Simulation summary

InTaO4 (space group Cmmm), +4.5% biaxial strain in the (001) plane, other dimensions held; HSE; calculated E_g^dir: 3.762 eV; elastic strain energy: 55.89 meV per atom; avg. in-plane stress (+ = tension): 14.75 GPa
ordered Cd0.5Zn0.5S0.75Se0.25 (space group P3m1); HSE; calculated E_g^dir: 1.843 eV
ordered Rb0.5Na0.5CdP (space group P4mm), keeping the RbNaMg2P2 lattice; r²SCAN; calculated E_g^dir: 0.734 eV
ordered MgGa1.5Al0.5O4 (space group R3m); M11-L; calculated E_g^dir: 3.756 eV
β-ZrMo2O8, -1% [100] uniaxial strain; r²SCAN+SOC; calculated E_g^dir: 3.395 eV
ordered Mg0.5Cd0.25Zn0.25Te (space group P-4m2), biaxially strained by +3% in the (110) plane; LDA+U; calculated E_g^dir: 1.287 eV
ordered InAs0.25P0.25Sb0.5 (space group Cm), +2.4% [010]/[100] shear strain; r²SCAN0 (remark: doubtful: the step to a band edge, which was taken from another method's bands, may not hold here); calculated E_g^dir: 1.211 eV
ZrPtO4 (space group I41md); vdW-DF-C09; calculated E_g^dir: 0.982 eV
ordered ZrPtGe0.5Sn0.5 (space group R3m); HSE; calculated E_g^dir: 1.888 eV
SiO2 (space group I-4); r²SCAN+D3(BJ); calculated E_g^dir: 6.560 eV; vs lab value: SiO2 (P42/mnm): optical gap 8.75 eV (single crystal, 290 K, optical absorption threshold)
SbSCl (space group P3m1); rev-vdW-DF2; calculated E_g^dir: 1.216 eV
Ca4TeSe3 (space group Pm-3m); HSEsol+SOC; calculated E_g^dir: 2.512 eV
Cs5AgI4 (space group I4/mmm); HSE; calculated E_g^dir: 2.125 eV
ordered Cs1.5Li1.5Bi (space group R-3m); SCAN+rVV10; calculated E_g^dir: 1.355 eV
BaPbC4N4S4 (space group C2); optB88-vdW; calculated E_g^dir: 2.982 eV
O1-NiO2 (space group P-3m1), +1.5% [11-20]/[0001] shear strain; HSE06+D3; calculated E_g^dir: 2.831 eV; elastic strain energy: 0.048 meV per atom; tangential stress: 0.003 GPa
ordered Al2CS0.5Se0.5 (space group I-4), +1.8% [100]/[001] shear strain; r²SCAN+rVV10; calculated E_g^dir: 1.796 eV
InAl3N3P (space group Pm); r²SCANh; calculated E_g^dir: 0.796 eV
Zn2AlNO2 (space group Cmc21); PBE0; calculated E_g^dir: 3.975 eV
AgCu2SbTe4 (space group I-42m), under 4 GPa pressure; HSE (remark: doubtful); calculated E_g^dir: 0.461 eV
GaAl2P3 (space group C2221); HSE; calculated E_g^dir: 2.286 eV
K2AgIrCl6 (space group P-3m1), +0.5% [1-100] uniaxial strain; HSE; calculated E_g^dir: 3.589 eV; elastic strain energy: 0.047 meV per atom; uniaxial tensile stress (negative in compression): 0.071 GPa
zircon-type ScVO4, under 4 GPa pressure; HSE; calculated E_g^dir: 4.282 eV; vs lab value: ScVO4 (I41/amd) at ambient pressure: optical gap 3.49 eV (77 K, lowest band of the luminescence excitation spectrum)
ZrTiHfS6 (space group Cm); BEEF-vdW; calculated E_g^dir: 0.676 eV